According to DFT (PBEsol), monoclinic Y2TeSeF2 in C2/m has a volume of 22 Å³/atom.

At the DD-r²SCANH level, orthorhombic ordered Cs0.5Rb0.5Li2As0.5P0.5 in Pmm2 shows a theoretical band gap of 1.9 eV.

According to DFT (PBEsol), cubic Mg-Ti-Ir-Zn compound MgTiIrZn in F-43m has a bulk modulus of 147 GPa.

At the BLYP level, ZrFeRhGa in F-43m (remark: without LO-TO splitting) shows a highest zone-center phonon frequency of 197 cm-1.

According to GFN1-xTB (tight binding), tetragonal ordered InAs0.8Sb0.2 in I-4 (+1.2% [001]/[110] shear strain) has a lowest optical phonon at the zone centre (negative if imaginary) of 23.74 cm⁻¹.

At the DFT (LDA) level, Sn5Se3Te2 in Immm shows a theoretical band gap of 0.0 eV.

At the DFT (PBEsol) level, cubic Sc-Pd-Ni-Ga compound ScPdNiGa in F-43m (lattice fixed to that of TiPdNiGa) shows a density of states within about 0.2 eV of the Fermi level of 0.518 states/eV per atom, a mean Fermi velocity of 5.431 10⁵ m/s and a largest spin moment on one atom of 0.000 μB.

According to r²SCAN+D3(BJ), trigonal ordered W0.5Mo0.5S1.75Se0.25 in P3m1 (-0.75% biaxial strain parallel to (0001)) has a volume of 18 Å³/atom.

At the DFT (PBEsol) level, rhombohedral NiSiO3 in R-3 (under uniaxial strain of -2.25% in the [0001] direction, other dimensions fixed) shows a net magnetic moment of 0.4 μB/atom.

At the SevenNet-l3i5 (machine-learned potential) level, orthorhombic ordered W0.5Mo1.5Ta in Cmm2 shows a volume of 17 Å³/atom.

At the hybrid DFT (HSE06) level, orthorhombic W-Ir-Ru compound W2IrRu in Cmmm shows a theoretical band gap of 0.0 eV.

At the DFT (PBEsol) level, β-LiAl in Fd-3m (+0.75% biaxial strain parallel to (110)) shows a phonon-limited resistivity at 300 K of 34 μΩ cm. Experimentally, unstrained LiAl (Fd-3m) has a resistivity of 21 μΩ cm (295 K).

At the PET-MAD-S 1.6 (machine-learned potential) level, orthorhombic barium copper oxide (Ba2CuO3) in Immm shows a volume of 17 Å³/atom.

At the DFT (r2SCAN) level, cubic Au-Ag-Sn compound AuAgSn in F-43m shows a density of 10.50 g/cm³, a mean distance to the nearest neighbour of 2.791 Å, a lattice constant a of 6.446 Å and a mean distance from the Ag site to its 4 nearest neighbours of 2.791 Å.

At the hybrid DFT (HSE06) level, tetragonal Cd5OSe4 in I-4m2 shows a theoretical band gap of 1.2 eV.

At the HSE06+D3 level, monoclinic GeIBr2 in C2/m (8 GPa) shows a theoretical band gap of 2.6 eV.

At the rigid-ion Morse (force field) level, cubic ordered BaZr0.5Ti0.5O3 in Fm-3m (+0.75% strain applied along the [111] axis) shows an energy relative to the unstrained cell of 0.623 meV/atom and a uniaxial stress, positive in tension of 1.945 GPa.

At the DFT (PBEsol) level, cubic Nb-Ni-Sn compound NbNiSn in F-43m shows a volume of 17 Å³/atom.

At the DFT (PBEsol) level, cubic BaF2 in Fm-3m (started as fluorite) (remark: without LO-TO splitting) shows a highest zone-center phonon frequency of 243 cm-1. When it is measured, the highest zone-centre phonon is 240.9 cm⁻¹ (fluorite, single crystal, 300 K, Raman spectroscopy).

At the r²SCAN+D3(BJ) level, 1T-VSe2 in P-3m1 (-2% strain applied along the [0001] axis) (remark: without LO-TO splitting) shows a highest zone-center phonon frequency of 314 cm-1.

At the hybrid DFT (HSE06) level, CaInVF6 in P312 (-0.75% uniaxial strain along [0001]) shows a theoretical band gap of 3.4 eV.

At the HSE06+D3(BJ) level, rhombohedral zirconium tin telluride (ZrSn2Te6) in R-3 shows a density of states within about 0.2 eV of the Fermi level of 0.480 states/eV per atom, a shear modulus (Hill average) of 6.51 GPa, a Young's modulus (Hill average) of 18.59 GPa, an elastic constant C11 of 70.87 GPa, an elastic constant C12 of 34.23 GPa and an elastic constant C13 of 32.29 GPa.

At the TPSS level, trigonal Ca3Ga3Ge2SbO14 in P321 (remark: doubtful: it includes the strain energy of another functional's geometry) shows a formation energy of -2.2 eV/atom.

According to DFT (PBEsol), Rb2MgGeTe4 in I-42m (+1.6% biaxial strain in the (100) plane, other dimensions held) has a theoretical smallest direct gap of 0.840 eV.

At the DFT (PBEsol) level, trigonal TlGeSbBr6 in P312 shows a formation energy of -0.8 eV/atom.

According to DFT (r2SCAN), TlSbTeO6 in P312 (-2% biaxial strain in the (0001) plane) has a lattice constant a of 5.156 Å, a lattice constant c of 6.400 Å, a density of 6.197 g/cm³, a mean distance to the nearest neighbour of 2.040 Å, a shortest distance from Te to its first shell of neighbours of 1.930 Å and a longest distance from Te to its first shell of neighbours of 1.930 Å.

According to r²SCANh, gallium arsenide (GaAs) (+2.25% [110]/[001] shear strain) has a theoretical smallest direct gap of 1.454 eV, an energy relative to the unstrained cell of 2.208 meV/atom and a shear stress of 1.391 GPa. In the lab, unstrained GaAs (F-43m) shows a band gap of 1.5 eV (300 K).

According to DFT (r2SCAN), trigonal In6NP4As in P3m1 (2 GPa) has a lowest optical phonon at the zone centre (negative if imaginary) of 31.28 cm⁻¹.

At the DFT (r2SCAN) level, BaLa2Pt3Sn3 in R32 shows a theoretical band gap of 0.0 eV.

According to TASK, tetragonal CaWSe2O2 in I4_1 (remark: doubtful) has a hole mass (harmonic mean over directions) of 1.570 m_e.

According to revPBE0, Cu2GaBS4 in I-4 (remark: doubtful: it includes the strain energy of another functional's geometry) has an energy of mixing from CuBS2 and CuGaS2 in the I-42d structure of 8.005 meV/atom.

At the r²SCAN+rVV10 level, AgTlS in P4/nmm shows a theoretical band gap of 0.7 eV.